1. Mg$_6$VO$_8$ in #225: r²SCAN+U (remark: the magnetic order is undecided) maximum local magnetic moment 0.80 μB, spontaneous magnetization 0.08 T, lowest energy among non-FM spin configurations, referenced to FM 0.0 meV per magnetic atom
2. In4Sb3Te in P3m1: r²SCAN+rVV10 mass per unit volume 5.70 g/cc, energy above the lowest-energy combination of other phases 33 meV per atom, atomization energy per atom 2.91 eV/atom, density of states at the Fermi energy 0.01 per eV per atom
3. Zr$_5$Ni$_2$Sb in #140: r2SCAN elastic shear modulus 36 GPa, modulus of elasticity in tension 98 GPa
4. NiSnSi$_2$As$_4$ in #121: HSE06+D3 magnetic moment per atom 0.00 Bohr magnetons per atom
5. Li$_3$Cd$_{20}$VSe$_{24}$ in #146: r²SCAN+rVV10 magnetic moment per atom 0.00 Bohr magnetons per atom
6. RuRh (001) in #12: RPBE E$_{ads}$(N) from RPBE -0.12 eV, E$_{ads}$(O) from RPBE 0.41 eV, RPBE adsorption energy difference E$_{ads}$(N) − E$_{ads}$(O) -0.54 eV
7. HfAl$_4$C$_4$ in #166: r2SCAN mass per unit volume 5.27 g/cc, atomization energy per atom 6.08 eV/atom
8. Nb$_4$O$_9$(O$_2$) in #1: r2SCAN self-trapping energy for holes 0.99 eV, ε$_{STH}$ − ε$_{VBM}$ 2.01 eV
9. Ba$_2$In$_2$Si$_3$O$_{10}$S in #29: r2SCAN bulk modulus B$_0$ 90 GPa
10. Cs$_4$Be$_3$As$_2$S$_2$ in #66: HSEsol heat of formation -0.78 eV/atom
11. lanthanum disilicide (11$\bar{2}$0) in #191: r2SCAN surface energy per unit area 0.72 J m⁻²
12. Sn$_5$O$_6$ in #4: HSE06 computed energy gap 2.62 eV
13. AgZn$_{23}$O$_{24}$ (201) in #12: r2SCAN surface energy per unit area 0.89 J m⁻²
14. hexagonal Laves phase FeBe$_2$: r2SCAN maximum local magnetic moment 2.39 μB, spontaneous magnetization 0.96 T, magnitude of the spin polarization at the Fermi level 1 %, lowest energy among non-FM spin configurations, referenced to FM 123 meV per magnetic atom [expt.: saturation moment per atom 0.6467 μB (5 K, magnetization)]
15. Ag27In4P in Pm-3m: r2SCAN bulk modulus B$_0$ 99 GPa
16. zirconium monophosphide (100) in #225: the study of adsorption in HSE06 (starting from r²SCAN's structures) energy of hydrogen adsorption with the Heyd–Scuseria–Ernzerhof (HSE06) functional 0.42 eV, ΔE$_{ads}$(CO) at the HSE06 level -0.73 eV, difference in adsorption energy (H minus CO) at the HSE06 level 1.15 eV
17. Sc$_7$Hf$_{12}$TiMo$_4$N$_{24}$ in #1, H in an interstitial position (H$_\text{i}$): r2SCAN E$_{bind}$ (single H interstitial) -1.66 eV, relaxation volume of one H interstitial 4.0 Å^3, change in the cell's net magnetic moment due to a single hydrogen interstitial 0.00 μB
18. K6SrSi4O12 in C2/m: PBEsol heat of formation -2.50 eV/atom
19. Cu$_{11}$Sb$_3$ (011) in #38: r2SCAN surface energy per unit area 0.73 J m⁻²
20. HfCu$_2$ (110) in #139: r2SCAN surface energy per unit area 1.62 J m⁻²
21. Hg$_2$Cd$_2$TeSe$_3$ in #115: r²SCAN+rVV10 average volume per atom 30.2 Å³ per atom
22. C49 HfSi2 in Cmcm: OFR2 average volume per atom 16.1 Å³ per atom [expt.: volume 16.23 Å³/atom (diffraction)]
23. ErPt$_6$Ga$_3$ in #167: r2SCAN elastic shear modulus 50 GPa, modulus of elasticity in tension 136 GPa
24. La$_2$AlRhO$_6$ in #14: r2SCAN average volume per atom 11.7 Å³ per atom